Computed values

Calculations on orthorhombic PtAgZn2 (Pmmm) with r2SCAN yield a volume per atom of 14.9 Å3/atom.
With r2SCAN+rVV10, we obtain for monoclinic C2H2N10Rb2 (P21/c) a volume per atom of 12.6 Å3/atom. In the lab, C2H2N10Rb2 (P21/c) shows a volume of 13.02 Å³/atom (100 K, diffraction).
Calculations on Pd6Cu2Al (Fmmm) with r2SCAN yield a volume per atom of 13.9 Å3/atom.
Calculations on tetragonal Ti5VRu4 (P4/mmm) with r2SCAN yield a volume per atom of 14.7 Å3/atom.